* LiMg$_2$InTe$_4$ (lithium magnesium indium telluride) (space group I-42m, no. 121): DFT-HSE06 theoretical band gap 2.67 eV
* Cs$_2$Ge$_2$SiO$_7$ (space group P-1, no. 2): DFT-HSE06 theoretical band gap 4.81 eV
* CaAuSb (calcium gold antimonide) (space group F-43m, no. 216): DFT-HSE06 theoretical band gap 0.00 eV
* Rb7Ti8O20 (space group P21/m): DFT-HSE06 theoretical band gap 0.41 eV
* Cu$_2$InGaTe$_4$ (copper indium gallium telluride) (space group I-42m, no. 121): HSEsol theoretical band gap 0.83 eV [expt.: Cu2InGaTe4 (alloy, I-42d): band gap = 1.27 eV (film, optical absorption)]
* Mg$_3$Si$_2$O$_5$(OH)$_4$ (space group P31m, no. 157): DFT-HSE06 theoretical band gap 6.28 eV
* BeCN$_2$ (space group Cmc2$_1$, no. 36): HSE06 with spin-orbit coupling theoretical band gap 1.91 eV
* Rb$_2$CdZnH$_2$Te$_2$ (space group P2$_1$/m, no. 11): an optimally tuned hybrid with spin-orbit coupling theoretical band gap 3.45 eV
* MgIn$_2$SnAs$_4$ (magnesium indium tin arsenide) (space group I-4, no. 82): DFT-HSE06 theoretical band gap 0.78 eV
* YMoS$_3$ (yttrium molybdenum sulfide) (space group R-3, no. 148): DFT-HSE06 theoretical band gap 2.11 eV
* AlRhBr$_2$Cl$_4$ (space group P-1, no. 2): DFT-HSE06 theoretical band gap 2.48 eV
* MgCdTe$_2$ (magnesium cadmium telluride) (space group R-3m, no. 166): DFT-HSE06 theoretical band gap 0.11 eV
* Ca$_4$Ga$_6$O$_{12}$(O$_2$) (space group R3m, no. 160): DFT-HSE06 theoretical band gap 4.45 eV
* NaPrTe$_2$ (sodium praseodymium telluride) (space group Fd-3m, no. 227): r2SCAN+rVV10 (remark: 4f levels left out) theoretical band gap 1.29 eV
* LaHfSbO$_6$ (space group P312, no. 149): DFT-HSE06 theoretical band gap 5.20 eV
* beta-magnesium molybdate (space group C2/m, no. 12): DFT-HSE06 theoretical band gap 5.39 eV [expt.: band gap = 4.97 eV (single crystal, optical absorption edge)]
* SrNb3F9 (space group P-1): evGW0 theoretical band gap 3.45 eV
* LaYO$_2$(O$_2$) (space group P2$_1$/m, no. 11): DFT-HSE06 theoretical band gap 5.23 eV
* Cs3Li2CuSeS2 (space group P21/m): DFT-HSE06 theoretical band gap 3.13 eV
* Ga$_{23}$TaB$_8$N$_{32}$ (space group P1, no. 1): DFT-HSE06 theoretical band gap 0.85 eV
* ScAlN2 (space group P3m1): DFT-HSE06 theoretical band gap 4.12 eV
* MgZn$_3$O$_4$ (magnesium zinc oxide) (space group Cm, no. 8): DD-r2SCANH with spin-orbit coupling theoretical band gap 4.21 eV [expt.: MgZn3O4 (alloy, P63mc): band gap = 3.83 eV (film, optical absorption)]
* defect chalcopyrite CdAl2Se4 (space group I-4): DFT-HSE06 theoretical band gap 3.09 eV [expt.: optical gap = 2.95 eV (assuming a direct transition, at room temperature, by optical transmittance and reflectance, on a single crystal)]
* Li$_2$CdSiSe$_4$ (space group Pmn2$_1$, no. 31): an optimally tuned hybrid with spin-orbit coupling theoretical band gap 3.84 eV